Within G0W0 from HSE06 with spin-orbit coupling, Hf(CN2)2 (Pbcn) (start: HSE06) is found to have a calculated band gap of 5.01 eV. Within DFT-HSE06, β-HgCrO$_4$ is found to have a calculated band gap of 2.70 eV. Within DFT-HSE06, KAsO$_3$ (P$\bar{1}$, triclinic) is found to have a calculated band gap of 5.36 eV. Within DFT-r2SCAN, Ba$_4$SnSb (I4mm, tetragonal) is found to have a calculated band gap of 0.00 eV. ZnBeTe$_2$ (P$\bar{4}$m2, tetragonal) was studied in DFT-HSE06, where its calculated band gap equals 2.57 eV. Within DFT-HSE06, ilmenite-type LiAsO$_3$ is found to have a calculated band gap of 6.01 eV. MgSb$_2$ (C2/m, monoclinic) was studied in r²SCAN+rVV10, where its calculated band gap equals 0.00 eV. Within DFT-HSE06, NdSiBO$_5$ (P3$_1$, trigonal) (remark: 4f levels left out) is found to have a calculated band gap of 7.24 eV. Within DD-r²SCANH with spin-orbit coupling, Cs$_5$Te$_3$ (I4/m, tetragonal) is found to have a calculated band gap of 1.87 eV. Heusler MgPd$_2$In was studied in DFT-r2SCAN, where its calculated band gap equals 0.00 eV. CaTi$_2$O$_5$ (Cmcm, orthorhombic) was studied in TASK, where its calculated band gap equals 3.23 eV. Within DFT-HSE06, paraguanajuatite (Bi$_2$Se$_3$) is found to have a calculated band gap of 0.82 eV. As measured, it has a band gap of 0.35 eV (rhombohedral alpha). Within DFT-HSE06, SrCa2(PO4)2 (R-3m) is found to have a calculated band gap of 7.40 eV. beta-Al$_2$TiO$_5$ (Cmcm, orthorhombic) was studied in DD-r²SCANH, where its calculated band gap equals 5.93 eV. Cd$_3$SbI$_2$Cl (Pm, monoclinic) was studied in DFT-HSE06, where its calculated band gap equals 1.53 eV. Within DFT-HSE06, GaAlSb$_2$ (R3m, rhombohedral) is found to have a calculated band gap of 1.00 eV. InGeTe$_3$ (P$\bar{3}$1m, trigonal) was studied in DFT-HSE06, where its calculated band gap equals 1.22 eV. B2 FeCo (Pm$\bar{3}$m, cubic) was studied in revTPSS, where its calculated band gap equals 0.00 eV. Experimentally, FeCo (phase not stated) has a band gap of 0 eV (metallic, no gap). Bi2W2O9 (Pbcn) was studied in DFT-r2SCAN, where its calculated band gap equals 2.82 eV. When Bi2W2O9 (aurivillius-like) is measured, the band gap is 3.0 eV. Within r²SCAN+rVV10, In$_2$Ga (I4/mcm, tetragonal) is found to have a calculated band gap of 0.00 eV. Within DFT-HSE06, PaVO5 (Pbcm) is found to have a calculated band gap of 3.19 eV. Within DFT-r2SCAN, HoAlO3 (Pm-3m) (remark: 4f levels left out) is found to have a calculated band gap of 3.52 eV. wolframite-type MnMoO$_4$ (P2/c, monoclinic) was studied in r²SCAN+U+rVV10, where its calculated band gap equals 1.72 eV. Within DFT-HSE06, BaIn2Te4 (Cccm) is found to have a calculated band gap of 1.66 eV. Within G0W0 with spin-orbit coupling, pre-perovskite PbTiO$_3$ is found to have a calculated band gap of 4.16 eV. Within revTPSS, CaPd$_2$Ga (Pnma, orthorhombic) is found to have a calculated band gap of 0.00 eV. Tl4Nb2O7 (P-3m1) was studied in DFT-HSE06, where its calculated band gap equals 3.20 eV. Within DFT-HSE06, HgCdS$_2$ (Pna2$_1$, orthorhombic) is found to have a calculated band gap of 1.29 eV. Within DFT-r2SCAN, LaTc$_2$Si$_2$ (Imma, orthorhombic) is found to have a calculated band gap of 0.00 eV. Zn$_2$SiTe$_4$ (I$\bar{4}$2m, tetragonal) was studied in DFT-HSE06, where its calculated band gap equals 1.96 eV. mitrofanovite Pt$_3$Te$_4$ was studied in r²SCAN+rVV10, where its calculated band gap equals 0.00 eV. Experimentally, it has a band gap of 0 eV (trigonal layered mitrofanovite, metallic, no gap). CaIn2O4 (Pnma) was studied in DFT-r2SCAN, where its calculated band gap equals 2.65 eV. Measurements on CaIn2O4 (Pnma) find a band gap of 3.88 eV (orthorhombic, powder, diffuse reflectance).